[AM05] Cd5HgZn2Te8 (P3m1): mean electron mass = 0.04 m_e
[MACE-MPA-0 (machine-learned potential)] Mg4SnGeO8 (F-43m): longitudinal speed of sound in a polycrystal = 7.647 km/s, transverse speed of sound in a polycrystal = 4.222 km/s, elastic Debye temperature = 627.8 K
[rMS-RPBEl] PbRhTiLi (#216): volume = 16.2 Å³/atom
[PET-MAD-S 1.6 (machine-learned potential)] ZnMg4S2Te3 (#160): energy of formation = -1.17 eV/atom
[PBEsol] chalcopyrite GaCuS2: shear modulus (Hill average) = 38.01 GPa, Young's modulus (Hill average) = 99.58 GPa, elastic constant C11 = 118.3 GPa, elastic constant C12 = 71.31 GPa, elastic constant C13 = 72.05 GPa, elastic constant C33 = 119.4 GPa
[HSE06] GaAl2N3 (#146): calculated smallest direct gap = 4.724 eV; vs expt.: GaAl2N3 (alloy, P63mc): band gap = 4.87 eV (film, optical transmittance and reflectance)
[SCAN+rVV10] W2CSe2 (R-3m): density of states within about 0.2 eV of the Fermi level = 0.321 states/eV per atom
[PBEsol] Au4PtBa (#65): density of states within about 0.4 eV of the Fermi level = 0.294 states/eV per atom, shear modulus (Hill average) = 44.68 GPa, Young's modulus (Hill average) = 119.0 GPa, highest zone-centre vibration of the computed cell = 181.0 cm⁻¹, energy of mixing from BaPt5 and BaAu5 in the P6/mmm structure = -37.56 meV/atom, Poisson's ratio (Hill average) = 0.332